First-principles data

Formula & Space group & Functional & Enthalpy of formation [eV atom⁻¹] & experimental value \\
\hline
Sr$_2$Pt$_3$AlSi$_4$ & P$\bar{4}$m2 & DFT (r2SCAN) & -0.9 & - \\
SrHF & Pnma & DFT (r2SCAN) & -2.4 & - \\
Ca$_2$LaZn$_2$Ga$_2$ & R$\bar{3}$m & DFT (r2SCAN) & -0.5 & - \\
Tl$_2$YbP$_2$S$_7$ & C2/m & r2SCAN+rVV10 & -0.8 & - \\
Ba2Cu2PtO6 & Cm & r2SCAN+U & -1.6 & - \\
cubic LuCu$_5$ & - & DFT (r2SCAN) & -0.2 & formation enthalpy = -113 kJ/mol (give or take 0.02, by direct synthesis calorimetry) \\
Ba5SrBi4 & C2/m & r2SCAN+rVV10 & -1.1 & - \\
Ba$_3$Co$_2$RuO$_9$ & Cm & r2SCAN+U & -2.1 & - \\